formula  symmetry  case  theory  result  observed
Ti2TaVSi4  Pmmm  -0.75% [010] uniaxial strain  r2SCAN meta-GGA  a 3.517 angstrom; lattice parameter b 4.360 angstrom; lattice parameter c 7.468 angstrom; ρ_calc 6.381 g/cm^3; mean nearest-neighbour distance 2.545 angstrom; shortest Ta–neighbor distance in the first coordination shell 2.608 angstrom  -
MgZnO2  R-3m  -0.75% [0001] uniaxial strain  GGA-PBEsol  a 3.013 angstrom; lattice parameter c 14.51 angstrom; ρ_calc 5.315 g/cm^3; mean nearest-neighbour distance 2.109 angstrom; shortest O–neighbor distance in the first coordination shell 2.099 angstrom; distance from O to its farthest first-shell neighbor 2.138 angstrom  -
AgCuS  P4/nmm  -  GGA-PBEsol  a 3.919 angstrom; lattice parameter c 6.006 angstrom; ρ_calc 7.324 g/cm^3; mean nearest-neighbour distance 2.472 angstrom; shortest Ag–neighbor distance in the first coordination shell 2.555 angstrom; distance from Ag to its farthest first-shell neighbor 2.831 angstrom  AgCuS (stromeyerite, Cmcm): density = 6.33 g/cm³ (calculated from X-ray cell)
α-gallium oxide  R-3c  -1% biaxial strain parallel to (11-20)  GGA-PBE  a 5.038 angstrom; lattice parameter c 13.51 angstrom; ρ_calc 6.236 g/cm^3; mean nearest-neighbour distance 1.942 angstrom; shortest Ga–neighbor distance in the first coordination shell 1.940 angstrom; distance from Ga to its farthest first-shell neighbor 2.114 angstrom  unstrained Ga2O3 (α (corundum type), R-3c): a = 4.979, c = 13.429 Å (297 K, X-ray diffraction); unstrained Ga2O3 (α, R-3c): density = 6.44 g/cm³ (X-ray density)
SbTaAs2Cl2  P3m1  at 8 GPa  PBE+D3(BJ)  a 3.090 angstrom; lattice parameter c 13.53 angstrom; ρ_calc 7.769 g/cm^3; mean nearest-neighbour distance 2.696 angstrom; shortest Sb–neighbor distance in the first coordination shell 2.782 angstrom; distance from Sb to its farthest first-shell neighbor 2.911 angstrom  -
KMgScN2  P-4m2  +1.6% [001] uniaxial strain  GGA-PBEsol  a 3.895 angstrom; lattice parameter c 6.304 angstrom; ρ_calc 2.368 g/cm^3; mean nearest-neighbour distance 2.301 angstrom; shortest Mg–neighbor distance in the first coordination shell 2.119 angstrom; distance from Mg to its farthest first-shell neighbor 2.119 angstrom  -
Al  Im-3m  -  GGA-PBEsol  a 3.214 angstrom; ρ_calc 2.700 g/cm^3; mean nearest-neighbour distance 2.783 angstrom  Al (phase not stated): density = 2.7 g/cm³ (4.2 K, 99.7% purity)
corundum-type vanadium sesquioxide  R-3c  -  GGA-PBE  a 4.859 angstrom; lattice parameter c 14.33 angstrom; ρ_calc 5.096 g/cm^3; mean nearest-neighbour distance 1.972 angstrom; shortest O–neighbor distance in the first coordination shell 1.972 angstrom; distance from O to its farthest first-shell neighbor 2.040 angstrom  a = 4.951 Å (corundum), density = 4.87 g/cm³ (293 K)
niobium ditelluride  -  sheet  GGA-PBE  a 3.697 angstrom; mean nearest-neighbour distance 2.820 angstrom; height difference Δz between the highest and lowest atoms 3.685 angstrom; shortest Nb–neighbor distance in the first coordination shell 2.820 angstrom; distance from Nb to its farthest first-shell neighbor 2.820 angstrom  -
Pb2Zr2N3Cl3  Pmm2  -  GGA-PBE  a 4.605 angstrom; lattice parameter b 11.36 angstrom; lattice parameter c 4.042 angstrom; ρ_calc 5.854 g/cm^3; mean nearest-neighbour distance 2.451 angstrom  -
CoNi2Cu2  R3m  -  GGA-PBEsol  a 2.467 angstrom; lattice parameter c 30.49 angstrom; ρ_calc 9.407 g/cm^3; mean nearest-neighbour distance 2.447 angstrom  -
PtTe  -  sheet  r2SCAN meta-GGA  a 3.952 angstrom; mean nearest-neighbour distance 2.602 angstrom; height difference Δz between the highest and lowest atoms 4.006 angstrom  -
Hf2Au3Ga3  Amm2  -2.4% [001] uniaxial strain  GGA-PBEsol  a 4.653 angstrom; lattice parameter b 6.026 angstrom; lattice parameter c 9.746 angstrom; ρ_calc 14.06 g/cm^3; mean nearest-neighbour distance 2.812 angstrom; shortest Ga–neighbor distance in the first coordination shell 2.803 angstrom  -
L10 iron platinum  -  +0.5% biaxial strain parallel to (001)  DFT-LDA  a 2.673 angstrom; lattice parameter c 3.672 angstrom; ρ_calc 15.88 g/cm^3; mean nearest-neighbour distance 2.635 angstrom; shortest Fe–neighbor distance in the first coordination shell 2.635 angstrom; distance from Fe to its farthest first-shell neighbor 2.673 angstrom  unstrained FePt (P4/mmm): a = 2.722, c = 3.7 Å; unstrained FePt (tetraferroplatinum, tetragonal, P4/mmm): density = 15.16 g/cm³
TaRu3  Pm-3m  -  GGA-PBEsol  a 3.855 angstrom; ρ_calc 14.04 g/cm^3; mean nearest-neighbour distance 2.726 angstrom  -
zinc pyroarsenate  C2/m  -1.2% biaxial strain parallel to (010)  GGA-PBE  a 6.695 angstrom; lattice parameter b 8.734 angstrom; lattice parameter c 4.817 angstrom; ρ_calc 4.788 g/cm^3; mean nearest-neighbour distance 1.774 angstrom; shortest As–neighbor distance in the first coordination shell 1.708 angstrom  -